First-principles data

Task: estimate the revPBE result for NiCuAl2 [P4/mmm] (-1% biaxial strain in the (001) plane).
Answer: calculated VBM–CBM gap 0.0 eV

Q: What does HSE06@PBE give for hafnium(IV) chloride (HfCl4) [P2/c]?
A: The calculated VBM–CBM gap is 5.4 eV.

Q: What does revPBE give for a two-dimensional (2D) nanosheet of Mo1 S4 W1 (uniaxial ε = -1% along the shortest lattice translation)?
A: The calculated VBM–CBM gap is 1.9 eV.

Task: estimate the GGA-PBEsol result for Ga1 O8 P2 Sc1 [P-4] (biaxially strained by -2% in the (001) plane).
Answer: calculated VBM–CBM gap 5.0 eV

Task: estimate the HSE06+D3(BJ) result for aluminium antimonide (AlSb) [P6_3/mmc].
Answer: calculated VBM–CBM gap 0.0 eV
When AlSb (cubic, F-43m) is measured, the band gap is 1.62 eV (298 K).

Q: What does GW (G0W0 from PBE) give for strontium disulfide (SrS2) [I4/mcm]?
A: The calculated VBM–CBM gap is 2.7 eV.
In the lab, SrS2 (C2/c) shows a band gap of 2.47 eV (nanostructure, diffuse reflectance).

Q: What does r²SCAN+rVV10 give for a two-dimensional (2D) nanosheet of aluminium nitride (AlN)?
A: The calculated VBM–CBM gap is 3.4 eV.

Q: What does GLLB-SC give for InGa3O6 [Cm] (-3% uniaxial strain along [100], other dimensions held)?
A: The calculated VBM–CBM gap is 3.9 eV.
Experiment gives (In0.25Ga0.75)2O3 (alloy) a band gap of 4.55 eV (film).